Task: estimate the AM05 result for CoNiSnSi (P4mm, tetragonal) (-1% biaxial strain parallel to (001)).
Answer: calculated bandgap energy 0.00 eV

Task: estimate the PET-MAD-S 1.6 (machine-learned potential) result for Hf2ZrTiO8 (Cmm2, orthorhombic) (-2% strain applied along the [100] axis).
Answer: strain energy 6.015 meV atom⁻¹ and uniaxial normal stress (compression negative) -8.082 GPa

Task: estimate the EDIP (force field) result for SiC (P3m1, trigonal) (+3% strain applied along the [0001] axis).
Answer: volume 10.6 Å³ per atom
In experiments on unstrained SiC (R3m), the volume is 10.33 Å³/atom (diffraction).

Task: estimate the DFT (r2SCAN) result for TaGe (P63/mmc, hexagonal).
Answer: volume 21.7 Å³ per atom

Task: estimate the MACE-MPA-0 (machine-learned potential) result for stannite Cu2HgSiTe4 (+1.5% uniaxial deformation along [110], cell otherwise fixed).
Answer: strain energy 1.469 meV atom⁻¹ and uniaxial normal stress (compression negative) 1.071 GPa

Q: What does DFT (PBE) give for In2Al2O3S3 (R3, rhombohedral) (pressure: 15 GPa)?
A: The cell parameter a is 5.612 Å, the lattice parameter c is 14.59 Å, the calculated density is 5.355 g/cm³, the mean nearest-neighbour distance is 2.095 Å, the minimum distance from In to its nearest neighbors is 2.291 Å and the largest In–ligand distance in the first coordination shell is 2.718 Å.

Q: What does DFT (PBE) give for ordered Si0.5Sn0.5 (P-3m1, trigonal)?
A: The near-Fermi-level density of states (DOS, window half-width ≈ 0.2 eV) is 0.289 states/eV per atom and the Fermi-surface average of v_F is 4.415 10⁵ m/s.

Task: estimate the revPBE+D4 result for MgS2 (R-3m) (started as C2/m) (remark: without LO-TO splitting).
Answer: highest-frequency Γ mode without LO–TO splitting 523 cm^-1

Task: estimate the DFT (PBE) result for ordered W0.5Mo0.5N (P-3m1, trigonal) (-1.5% strain applied along the [0001] axis).
Answer: volume 10.0 Å³ per atom

Task: estimate the PET-OMat-S (machine-learned potential) result for NbRu4MoC6 (P-6m2, hexagonal).
Answer: lowest Γ-point phonon frequency excluding acoustic modes (imaginary reported as negative) 55.51 cm^-1

Q: What does DFT (PBE) give for Au4PO4Br (C2/m, monoclinic)?
A: The near-Fermi-level density of states (DOS, window half-width ≈ 0.2 eV) is 0.583 states/eV per atom.

Task: estimate the DFT (PBE) result for Sn3Si5 (C2/c) (remark: doubtful).
Answer: m_e* 0.15 m₀

Q: What does DFT (PBEsol) give for AlP (P-6m2, hexagonal)?
A: The near-Fermi-level density of states (DOS, window half-width ≈ 0.2 eV) is 0.307 states/eV per atom, the Fermi-surface average of v_F is 11.46 10⁵ m/s and the relative energy vs. the wurtzite polymorph is 400.6 meV atom⁻¹.

Q: What does SevenNet-l3i5 (machine-learned potential) give for Ba2TiRuO6 (P4/mmm, tetragonal)?
A: The lowest Γ-point phonon frequency excluding acoustic modes (imaginary reported as negative) is -212.4 cm^-1.

Q: What does DFT (PBEsol) give for HfRu2N3 (P-3m1, trigonal)?
A: The near-Fermi-level density of states (DOS, window half-width ≈ 0.2 eV) is 0.608 states/eV per atom.

Task: estimate the DFT (r2SCAN) result for LaGa2 (P6/mmm, hexagonal) (biaxially strained by +1.5% in the (0001) plane, cell otherwise fixed).
Answer: calculated bandgap energy 0.00 eV
In the lab, unstrained LaGa2 (P6/mmm) shows a band gap of 0 eV (a metal, no gap).

Q: What does DFT (r2SCAN) give for PbZrNAs (P3m1, trigonal) (pressure: 2 GPa)?
A: The near-Fermi-level density of states (DOS, window half-width ≈ 0.2 eV) is 0.377 states/eV per atom and the Fermi-surface average of v_F is 7.597 10⁵ m/s.

Q: What does DFT (PBEsol) give for La2YAl3O9 (P4/mmm, tetragonal)?
A: The m_e* is 0.51 m₀.

Q: What does DFT (r2SCAN) give for L12 ScGa3?
A: The volume is 17.0 Å³ per atom.
When ScGa3 (Pm-3m) is measured, the volume is 17.17 Å³/atom (diffraction).

Task: estimate the DFT (PBEsol) result for Rb2CdSeSO6 (R-3m, rhombohedral).
Answer: formation energy from the elements -1.48 eV/atom

Task: estimate the DFT (LDA) result for Ce2RuAlO6 (P4/mmm, tetragonal).
Answer: calculated bandgap energy 0.00 eV

Q: What does DFT (PBEsol) give for LiFeS2 (C2/m, monoclinic) (+3% biaxial strain parallel to (001)) (remark: doubtful)?
A: The near-Fermi-level density of states (DOS, window half-width ≈ 0.4 eV) is 0.722 states/eV per atom and the strain energy is 15.91 meV atom⁻¹.

Task: estimate the r2SCAN+D3(BJ) result for ordered KCl0.5Br0.5 (R-3m, rhombohedral) (-0.5% biaxial strain parallel to (0001)).
Answer: calculated direct band gap 5.293 eV

Task: estimate the DFT (PBEsol) result for FeGa3 (P42/mnm, tetragonal).
Answer: harmonic mean of the directional hole effective masses 1.200 m₀